With DFT-LDA, we obtain for GeN4O2PbSi2 [No. 1] an effective mass of electrons of 0.59 m_0.
With DFT (PBEsol), we obtain for antifluorite dimagnesium plumbide a volume of 26.5 Å^3/atom. Experimentally, it has a volume of 26.62 Å³/atom (diffraction).
With DFT (PBE), we obtain for Al3O6Sc [No. 146] (remark: doubtful) a direction-averaged hole mass m_h (harmonic mean) of 1.044 m_0.
With DFT (PBE), we obtain for wurtzite cadmium(II) sulfide a volume of 25.9 Å^3/atom. When it is measured, the volume is 25.12 Å³/atom (diffraction).
Calculations on LaLiO6Ti2 [No. 121] (at 9 GPa) with r2SCAN meta-GGA yield a ΔV/V_0 of -4.698 %.
Calculations on AlFe2Mn [No. 166] (+2% biaxial strain in the (11-20) plane, other dimensions held) with DFT-LDA yield an average nearest-neighbour interatomic distance of 2.417 Å, a minimum distance from Fe to its nearest neighbors of 2.416 Å and a distance from iron to the furthest atom in its first coordination sphere of 2.453 Å.
Calculations on fluorite-type cobalt disilicide [No. 225] (+2% uniaxial strain along [111]) with SevenNet-0 (machine-learned potential) yield a strain energy E_s of 0.809 meV per atom and a longitudinal stress in uniaxial tension (+) or compression (−) of 1.065 GPa.
Calculations on BFN (Ba2FeNbO6) [No. 123] with DFT (PBEsol) yield a DOS within ~0.2 eV of E_F of 0.254 states/eV per atom, a spin polarization around the Fermi energy of -44.29 % and a largest on-site spin moment of 3.335 μB.
With r2SCAN meta-GGA, we obtain for AsF3Ni3O4 [No. 146] a largest on-site spin moment of 1.710 μB.
Calculations on MoReTe4 [No. 187] (at 4 GPa) with rev-vdW-DF2 yield a volume of 23.5 Å^3/atom.
Calculations on Cu6STe5 [Pmm2] with PBE+D3(BJ) yield a DOS within ~0.4 eV of E_F of 0.484 states/eV per atom.
With DFT (PBEsol), we obtain for CdMgSc4Se8 [No. 216] a volume of 24.6 Å^3/atom.
With DFT-LDA, we obtain for RbCuAlN2 [P-4m2] (+1.5% biaxial strain in the (001) plane, other dimensions held) a DOS within ~0.2 eV of E_F of 0.603 states/eV per atom.
With DFT-LDA, we obtain for cubic chromium mononitride (remark: not the ground state) a single-crystal elastic constant C12 of 193.0 GPa, a single-crystal elastic constant C44 of 69.81 GPa, a largest on-site spin moment of 1.227 μB, a Poisson's ratio (Hill) of 0.350, a longitudinal sound speed in the polycrystalline material of 8.533 km/s and a transverse elastic wave velocity in the polycrystal of 4.098 km/s. When it is measured, the ordered moment is 2.4 μB (for Cr, in the orthorhombic phase below the Néel point, by neutron diffraction). When CrN (Fm-3m) is measured, the Poisson's ratio is 0.22 (film).
With MACE-MPA-0+D3(BJ) (machine-learned potential), we obtain for ZnSnO2 [P4mm] (remark: doubtful: it relaxed to a cell whose proportions differ from the given one's by over 8%) a heat of formation of -1.26 eV per atom.
Calculations on PbZrO2Se [P4mm] with DFT (PBE) (remark: doubtful) yield a direction-averaged hole mass m_h (harmonic mean) of 0.633 m_0.
With PET-OMat-S (machine-learned potential), we obtain for FePd [Pm-3m] (remark: not the ground state) a single-crystal elastic constant C11 of 80.64 GPa, a single-crystal elastic constant C12 of 191.7 GPa and a single-crystal elastic constant C44 of 77.27 GPa.
With DFT (PBEsol), we obtain for O6SnSr2Ti [No. 87] (+0.75% uniaxial strain along [001]) a volume of 12.6 Å^3/atom.
Calculations on HfGeO4 [P-421m] (+1.2% biaxial strain in the (001) plane) with PW91 yield a direction-averaged hole mass m_h (harmonic mean) of 1.963 m_0.
Calculations on CrMo2N4Ti [No. 10] with r2SCAN meta-GGA yield a volume of 9.6 Å^3/atom.
With PET-OMat-S (machine-learned potential), we obtain for aluminium dichloride (AlCl2) [No. 52] a volume of 34.7 Å^3/atom.
Calculations on NbO5Ta [No. 6] (+2% biaxial strain in the (001) plane, other dimensions held) with DFT (PBEsol) yield a strain energy E_s of 17.41 meV per atom and a half-trace of the in-plane stress tensor (compression negative) of 10.20 GPa.
Calculations on NbS2Se2W [No. 156] with PBE+D3(BJ) yield a bulk modulus B_0 of 58 GPa.
With DFT (PBEsol), we obtain for AsBiCa4 [No. 107] (at 1 GPa) a lowest q = 0 optical phonon frequency ν_opt (minus sign if imaginary) of 72.12 cm-1.